First-principles data

Calculations on Ga7BN8 (Cm, monoclinic) with DD-RSH-CAM yield a calculated band gap by DD-RSH-CAM of 3.86 eV.
With DD-RSH-CAM, we obtain for AgMg2GaS4 (I-42m, tetragonal) a calculated band gap by DD-RSH-CAM of 4.09 eV.
When Y3GaO6 (Cmc21) is measured, the band gap is 5.49 eV (powder, UV-visible absorption). With DD-RSH-CAM, we obtain for Y3GaO6 (Cmc21) a calculated band gap by DD-RSH-CAM of 6.85 eV.
With DD-RSH-CAM, we obtain for Tl2Mg(CO3)2 (R-3m) a calculated band gap by DD-RSH-CAM of 5.76 eV.
With DD-RSH-CAM, we obtain for GeSiSe3 (C2/m, monoclinic) a calculated band gap by DD-RSH-CAM of 1.58 eV.
Calculations on double perovskite NaCa2IO6 with DD-RSH-CAM yield a calculated band gap by DD-RSH-CAM of 7.25 eV.
With DD-RSH-CAM, we obtain for MgZnS2 (Pmn21, orthorhombic) a calculated band gap by DD-RSH-CAM of 4.79 eV.
Experiment gives SiC (R3m) a band gap of 2.73 eV (24R, indirect, exciton energy gap, free-exciton binding energy not added, low temperature, optical absorption and luminescence). With DD-RSH-CAM, we obtain for 24R-SiC a calculated band gap by DD-RSH-CAM of 2.83 eV.
As measured, SbSiTe3 (R-3) has a band gap of 0.6 eV (powder, optical absorption edge). Calculations on SbSiTe3 (R-3) with DD-RSH-CAM yield a calculated band gap by DD-RSH-CAM of 0.71 eV.
With DD-RSH-CAM, we obtain for TlNdTe4 (P4/nbm, tetragonal) (remark: 4f levels left out) a calculated band gap by DD-RSH-CAM of 0.51 eV.
With DD-RSH-CAM, we obtain for NaTl3Se4 (P4/mcc, tetragonal) a calculated band gap by DD-RSH-CAM of 1.63 eV.
Calculations on BaPo (Fm-3m, cubic) with DD-RSH-CAM yield a calculated band gap by DD-RSH-CAM of 2.44 eV.
With DD-RSH-CAM, we obtain for Zr3GeO8 (I-42m, tetragonal) a calculated band gap by DD-RSH-CAM of 6.74 eV.
With DD-RSH-CAM, we obtain for CuIn2AsTe2 (I-4m2) a calculated band gap by DD-RSH-CAM of 1.01 eV.
In the lab, Bi2Ga4O9 (Pbam) shows a band gap of 2.75 eV (powder). With DD-RSH-CAM, we obtain for Bi2Ga4O9 (Pbam) a calculated band gap by DD-RSH-CAM of 5.16 eV.
Calculations on Mg2SeS (R-3m) with DD-RSH-CAM yield a calculated band gap by DD-RSH-CAM of 3.40 eV.
Experiment gives AlN (P63mc) a band gap of 6.2 eV (adamantine, 300 K). With DD-RSH-CAM, we obtain for wurtzite AlN (P63mc) a calculated band gap by DD-RSH-CAM of 6.48 eV.
With DD-RSH-CAM, we obtain for double perovskite Ba2CaMoO6 a calculated band gap by DD-RSH-CAM of 4.56 eV.
With DD-RSH-CAM, we obtain for CdAlSbTe (Pmn21) a calculated band gap by DD-RSH-CAM of 2.30 eV.
Calculations on CaB2C6 (Fmm2) with DD-RSH-CAM yield a calculated band gap by DD-RSH-CAM of 1.13 eV.
With DD-RSH-CAM, we obtain for NaBa2IO6 (Fm-3m) a calculated band gap by DD-RSH-CAM of 6.50 eV.
With DD-RSH-CAM, we obtain for Zn2GaO2N (Cmc21) a calculated band gap by DD-RSH-CAM of 3.48 eV.
With DD-RSH-CAM, we obtain for Bi(N3)3 (P-1, triclinic) (against: Si) a calculated band gap by DD-RSH-CAM of 3.75 eV.
Calculations on Cs2PbO2 (P-1, triclinic) with DD-RSH-CAM yield a calculated band gap by DD-RSH-CAM of 3.82 eV.
With DD-RSH-CAM, we obtain for MgAl2SiN4 (Pmn21, orthorhombic) a calculated band gap by DD-RSH-CAM of 6.60 eV.
As measured, CdSe (F-43m) has a band gap of 1.7 eV (zincblende, 300 K). With DD-RSH-CAM, we obtain for sphalerite-type CdSe a calculated band gap by DD-RSH-CAM of 2.08 eV.
When AlAs (F-43m) is measured, the band gap is 2.13 eV (indirect). Calculations on AlAs with DD-RSH-CAM yield a calculated band gap by DD-RSH-CAM of 2.25 eV.
With DD-RSH-CAM, we obtain for Ca(SCN)2 (C2/c) a calculated band gap by DD-RSH-CAM of 6.04 eV.
Experimentally, P2Te2O9 (Cc) has a band gap of 4.3 eV. Calculations on P2Te2O9 (Cc, monoclinic) with DD-RSH-CAM yield a calculated band gap by DD-RSH-CAM of 6.53 eV.
With DD-RSH-CAM, we obtain for SrSn2Br6 (C2/m) a calculated band gap by DD-RSH-CAM of 4.25 eV.
With DD-RSH-CAM, we obtain for Ca3Ga2N4 (C2/c, monoclinic) (against: water) a calculated band gap by DD-RSH-CAM of 3.59 eV.
With DD-RSH-CAM, we obtain for Cd3BeS4 (Pmn21) a calculated band gap by DD-RSH-CAM of 3.34 eV.